DFT results

Formula & Space group & System & Theory & Remark & Result & experiment \\
\hline
Li2CoMn3O8 & R-3m & - & PBE & - & max. atomic spin moment m$_{s}$ 2.249 μ_B & - \\
hexagonal diamond Si & - & uniaxial strain ∥ [1-100]: -0.5% & modified Tersoff (force field) & - & lowest zone-center optical phonon frequency (negative if imaginary) 194.3 cm⁻¹ & - \\
fluorite-type LuH$_{2}$ & - & -1% biaxial strain parallel to (111) & r2SCAN & - & mean atomic volume 10.3 Å3/atom & unstrained LuH2 (Fm-3m): volume 10.62 Å³/atom (diffraction) \\
GaInSc$_{2}$O$_{6}$ & P-3m1 & uniaxial strain ∥ [0001]: +0.75% & PBE & without LO-TO splitting & highest optical phonon frequency at Γ 629 cm⁻¹ & - \\